Simulation summary

formula; space group; case; theory; remark; result; lab value
ordered AlP₀.₂₅As₀.₇₅; Pmm2, no. 25; +3% equibiaxial strain in (001); PET-MAD-S 1.6 (machine-learned potential); -; volume 23.0 Å³ per atom; -
Sb₃S₄; P6₃/m, no. 176; -; SevenNet-l3i5 (machine-learned potential); without LO-TO splitting; top optical phonon 265 cm⁻¹; -
NdW₂Fe₁₀; Immm, no. 71; -; PBE; -; volume 13.6 Å³ per atom; -
CdMg3Te4; P-4m2; -; PET-MAD-S 1.6 (machine-learned potential); -; volume 34.1 Å³ per atom; -
W₃Ta₂; Fmmm, no. 69; -; PBE; -; "density 17.95 g/cm³; mean distance to the nearest neighbour 2.758 Å; lattice constant a 3.215 Å; lattice constant b 4.605 Å; lattice constant c 22.83 Å; mean distance from the Ta site to its 8 nearest neighbours 2.829 Å"; -
Ni₈CN; P4/mmm, no. 123; -; PBEsol; -; net moment 0.22 μB per atom; -
27R-SiC; -; -2.4% strain along [11̄00], no Poisson relaxation; GFN1-xTB (tight binding); -; hole mass (harmonic mean over directions) 1.052 m_e; unstrained SiC (α, hexagonal, P63mc): hole mass 1 m_e
SrSnS₃; Pnma, no. 62; -; LDA; -; theoretical smallest direct gap 0.714 eV; -
ordered Ga₀.₅Al₀.₅N; Cm, no. 8; -; r2SCAN; -; mean electron mass 0.24 electron masses; -
Ba₂ScTaO₆; P4/mmm, no. 123; -; HSE06; -; theoretical smallest direct gap 2.641 eV; Ba2ScTaO6 (Fm-3m): band gap 4.66 eV (powder, diffuse reflectance)
Sn₂Si₃C₄Ge; Cm, no. 8; +1% equibiaxial strain in (001); PBEsol; -; volume 14.6 Å³ per atom; -
B2NP; C2/m; -; LDA; -; mean electron mass 0.25 electron masses; -